Computed values

| Crystal | Space group | System | experimental value | Method | Remark | Result |
|---|---|---|---|---|---|---|
| Zr4PtCu | I422, no. 97 | - | - | r2SCAN meta-GGA | - | average volume per atom 19.6 Å³ per atom |
| ordered NbAs0.125P0.875 | Cmm2, no. 35 | at 6 GPa | - | r2SCAN meta-GGA | - | longest P–neighbour distance in the first coordination sphere 2.541 Å; volume strain εV -2.930 % |
| Pt3Au6ZnHg2 | Cmm2, no. 35 | -1% biaxial strain in the (100) plane | - | HSE06 hybrid DFT | - | average volume per atom 17.1 Å³ per atom |
| K2Pd3Se4 | Fmmm, no. 69 | - | - | r²SCAN+D3(BJ) | doubtful | static dielectric constant 11.6 |
| GeBiTe3 | R-3, no. 148 | +3% uniaxial strain along [1-100] | - | PET-OMat-S+D3(BJ) (machine-learned potential) | - | softest optical mode frequency at q = 0 (negative if unstable) 27.66 cm^-1 |
| BaSc2ZnSe5 | I4/mcm, no. 140 | - | - | r2SCAN meta-GGA | doubtful | electron effective mass 0.50 mₑ |
| ordered In0.2Al0.8N | R3m, no. 160 | - | In0.2Al0.8N (alloy, P63mc): band gap = 4.44 eV (film, in the basal plane, 300 K, spectroscopic ellipsometry) | HSE06 hybrid DFT | - | calculated band-gap energy 2.52 eV |
| MAX-phase Mo2GaC | - | - | band gap = 0 eV (a metal, no gap) | MS1 | - | calculated band-gap energy 0.00 eV |
| Na2LiRhH6 | P-3m1, no. 164 | +1.6% biaxial strain in the (0001) plane, other dimensions held | - | RS-DDH | - | calculated band-gap energy 5.51 eV |
| Ag2CdSiSe4 | I-42m, no. 121 | +0.5% uniaxial strain along [001] | - | SevenNet-l3i5+D3(BJ) (machine-learned potential) | without LO-TO splitting | top zone-centre optical mode 409 cm^-1 |
| HfMoSi4C6 | Pmm2, no. 25 | - | - | HSE06 hybrid DFT | - | average volume per atom 11.5 Å³ per atom |
| Ca2AlTaO6 | Fm-3m, no. 225 | - | Ca(Al0.5Ta0.5)O3 (alloy, perovskite, P21/c): static permittivity = 20 (ceramic, microwave frequency) | r2SCAN meta-GGA | - | static dielectric constant 111.8 |